According to PET-OMat-S (machine-learned potential), MnCuZn<sub>6</sub> [No. 123] ((001)-plane biaxial strain: +3%) has an atomic volume of 14 Å³/atom. At the rev-vdW-DF2 level, TaPtSe<sub>3</sub>Te [No. 8] ((100)-plane biaxial strain: -2%) shows an atomic volume of 23 Å³/atom. At the HSE06 level, A-Nd<sub>2</sub>O<sub>3</sub> shows a largest atomic spin magnetic moment of 2.811 μB. Experimentally, it has an ordered moment of 1.87 μB (trigonal A-type, ceramic, for Nd, 0.28 K, neutron powder diffraction). According to PBEsol, IrPtNi<sub>4</sub>Al<sub>6</sub> [No. 107] has a softest optical mode frequency at q = 0 (negative if unstable) of 96.10 cm^-1. At the LDA level, Mn2C [I4/mcm] shows a net magnetization of 0.3 μB per atom. At the MACE-MPA-0+D3(BJ) (machine-learned potential) level, C18H8N4O2 [C2/m] (at 1 GPa) (remark: doubtful: it relaxed to a cell whose proportions differ from the given one's by over 8%) shows an atomic volume of 10 Å³/atom. When C18H8N4O2 (C2/m) at ambient pressure is measured, the volume is 10.04 Å³/atom (296 K, diffraction). At the r2SCAN level, Pd<sub>3</sub>In<sub>7</sub> [No. 229] (+2.4% axial strain in the [001] direction) (remark: doubtful) shows a DOS within ~0.4 eV of E<sub>F</sub> of 0.277 states/eV per atom. At the MEAM (force field) level, Ni<sub>3</sub>Fe<sub>4</sub> [No. 139] shows a single-crystal elastic constant C11 of 158.4 GPa, a single-crystal elastic constant C12 of 186.2 GPa, a single-crystal elastic constant C13 of 152.3 GPa, a single-crystal elastic constant C33 of 224.5 GPa and a single-crystal elastic constant C44 of 103.2 GPa. At the PET-OMat-S (machine-learned potential) level, TiCrP [No. 189] ((0001)-plane biaxial strain: +0.8%) shows an elastic strain energy of 2.302 meV per atom and an avg. in-plane stress (+ = tension) of 3.618 GPa. According to PBEsol, MgBi2O6 [P42/mnm] (+1.5% uniaxial strain along [110]) has an atomic volume of 13 Å³/atom. At the PBEsol level, Rh<sub>2</sub>Co<sub>3</sub>PtAl<sub>2</sub> [No. 47] shows a DOS within ~0.2 eV of E<sub>F</sub> of 1.215 states/eV per atom, a spin polarisation in the vicinity of the Fermi level of -41.20 % and a largest atomic spin magnetic moment of 1.691 μB. At the WC level, RbLiGeF<sub>6</sub> [No. 149] ((11-20)-plane biaxial strain: +3%) shows an optical absorption threshold at 10 per micron of 6.923 eV, an optical reflectivity at a wavelength of 589 nm of 2.841 %, a RI at 589 nm of 1.405, an Im(ñ) at 589 nm of 0.000, a RI at 193 nm of 1.605 and an Im(ñ) at 193 nm of 0.012. At the HSE06 level, CrHfF6 [I4/mmm] (spins ferromagnetic) shows a largest atomic spin magnetic moment of 3.760 μB. According to PBEsol+DMFT, Ir5CoNi2 [I4/mmm] has a calculated band gap of 0.0 eV. At the r2SCAN level, Ba<sub>2</sub>CaWO<sub>6</sub> [No. 12] shows an atomic volume of 15 Å³/atom. In the lab, Ba2CaWO6 (I4/m) shows a volume of 14.81 Å³/atom (diffraction). At the r2SCAN level, Mg<sub>2</sub>TiPb [No. 123] shows a mass per unit volume of 6.153 g/cc, a nearest-neighbor distance averaged over all atoms of 3.040 Å, a lattice parameter along the a axis of 4.299 Å, a lattice constant c of 4.435 Å and an average distance from the Pb site to its 12 nearest neighbors of 3.072 Å.